Simulation summary

C6H8N10 in P21/c / evGW0 from r2SCAN / evGW0 direct band gap 5.70 eV
cubic LaAlO3 in Pm-3m / evGW0 from r2SCAN / evGW0 direct band gap 5.92 eV; vs observed: LaAlO3 (perovskite, R-3c): band gap = 5.6 eV
AsF5 in P63/mmc / evGW0 from r2SCAN / evGW0 direct band gap 11.42 eV
Zr3TiO8 in I-42m, No. 121 / evGW0 from r2SCAN / evGW0 direct band gap 5.95 eV
C6ON4 in P21/c, No. 14 / evGW0 from r2SCAN / evGW0 direct band gap 8.61 eV
M-LiTa3O8 / evGW0 from r2SCAN / evGW0 direct band gap 5.71 eV
TlYS2 in R-3m / evGW0 from r2SCAN / evGW0 direct band gap 4.06 eV
Bi7Ta3O18 in P1 / evGW0 from r2SCAN / evGW0 direct band gap 4.28 eV
wolframite-type ScNbO4 in P2/c / evGW0 from r2SCAN / evGW0 direct band gap 5.83 eV; vs observed: band gap = 4.8 eV (monoclinic wolframite-type, powder, UV-vis diffuse reflectance)
arsenopyrite-type RuSbTe / evGW0 from r2SCAN / evGW0 direct band gap 1.12 eV; vs observed: band gap = 0.5 eV (thermal gap, from data above 500 K, resistivity vs temperature)
orthorhombic yttrium monoaluminate / evGW0 from r2SCAN / evGW0 direct band gap 8.67 eV
yttrium orthoscandate in Pnma, No. 62 / evGW0 from r2SCAN / evGW0 direct band gap 7.56 eV